ordered Ge0.75Sn0.25 in Cm by GGA-PBEsol -> calculated Eg 0.0 eV
Zn2CdMgO4(010) surface in Amm2, 4.0 Å thin film by HSEsol -> calculated Eg 0.0 eV
In4TeSSe2 in Cm, sheet, 1 layer by PBE+D4 -> calculated Eg 1.3 eV
Bi7Pt4Sb in R3 by r²SCAN -> calculated Eg 0.0 eV
Ni2LaB2C(100) surface in I4/mmm, 3.8 Å thin film by GGA-PBEsol -> calculated Eg 0.0 eV
ordered Cs0.5Rb0.5O(100) surface in Imm2, 8.4 Å thin film by GGA-PBEsol -> calculated Eg 1.0 eV
ordered Na0.5Li0.5C(100) surface in Imm2, 4.1 Å thin film by HSE06@PBE -> calculated Eg 4.9 eV
ZnMg2O3 in Immm by HSE -> calculated Eg 4.5 eV
Mo2ZnCdO8 in P2 by PBE0@PBE -> calculated Eg 4.7 eV
In2PAs in R3m, (11-20) surface, 10.6 Å film by PBE+D3(BJ) -> calculated Eg 1.0 eV
GeSi4C(010) surface in Cm, 5.4 Å thin film by GGA-PBEsol -> calculated Eg 0.0 eV
Cd3Sc(0001) surface in P63/mmc, 9.6 Å thin film by r²SCAN -> calculated Eg 0.0 eV
In2GaAs3 in I-4m2, (100) surface, 8.4 Å film by HSE -> calculated Eg 1.6 eV
Nb4TeS3Se4, free-standing 2D crystal by HSE -> calculated Eg 0.0 eV
Cu2SrGe2 in I4/mmm by GGA-PBE -> calculated Eg 0.0 eV
rutile MgF2 in P42/mnm, (110) surface, 9.8 Å film by GGA-PBE -> calculated Eg 5.9 eV; vs measured: bulk MgF2 (P42/mnm): optical gap 11.8 eV (single crystal, approximate one-photon absorption edge)
GaIn5Te6, free-standing 2D crystal by GGA-PBEsol -> calculated Eg 1.6 eV
HgZnCd2Mg2Te6 in C2 by LDA+U -> calculated Eg 1.0 eV
normal spinel In2MgS4 by r²SCAN -> calculated Eg 2.2 eV
ordered Sn0.5Ge0.5N(010) surface in Ima2, 3.8 Å thin film by HSE06@PBE -> calculated Eg 1.8 eV
AlGaN2 in P3m1 by GGA-PBEsol -> calculated Eg 2.8 eV
Nb6PtAu in Pm-3 by DFT-LDA -> calculated Eg 0.0 eV
chalcopyrite InAgSe2(110) surface in I-42d, 6.4 Å thin film by GGA-PBE -> calculated Eg 1.5 eV; vs measured: bulk InAgSe2 (I-42d): band gap 1.2 eV (powder, optical band gap)
NbFeO2Se2 in P2/m, free-standing 2D crystal, 2 layers thick by rev-vdW-DF2 -> calculated Eg 0.0 eV
Sn2Hf2Te3SSe4, free-standing 2D crystal by GGA-PBE -> calculated Eg 0.0 eV
RbF in Fm-3m by GGA-PBEsol -> calculated Eg 5.9 eV; vs measured: band gap 10.3 eV
SnTi2HfY4O14 in C2/m by HSEsol -> calculated Eg 4.6 eV
AlGaPSb in R3m by HSE06@PBE -> calculated Eg 0.9 eV
Hf3ZrS5Se3 in Cm by optB86b-vdW -> calculated Eg 0.6 eV
HfSSe in P3m1, free-standing 2D crystal, 3 layers thick by HSE06@PBE -> calculated Eg 1.4 eV
stishovite (SiO2) in P42/mnm, (110) surface, 14.8 Å film by rVV10 -> calculated Eg 3.8 eV; vs measured: bulk SiO2 (P42/mnm): optical gap 8.75 eV (single crystal, 290 K, optical absorption threshold)
AlGaInAs3 in Imm2 by DFT-LDA -> calculated Eg 0.4 eV